LiSO3F (C2/m): theory against experiment

Volume: expt.: 13.50 Å³/atom (diffraction) | calculated: r2SCAN+rVV10 12.18 Å³/atom; r2SCAN 12.99 Å³/atom; rev-vdW-DF2 12.97 Å³/atom; CHGNet 0.3.0+D3(BJ) (machine-learned potential) 12.24 Å³/atom; r2SCAN+D3(BJ) 12.3 Å³/atom; HSE06+D3(BJ) 12.56 Å³/atom; rVV10 12.66 Å³/atom; SevenNet-l3i5+D3(BJ) (machine-learned potential) 12.86 Å³/atom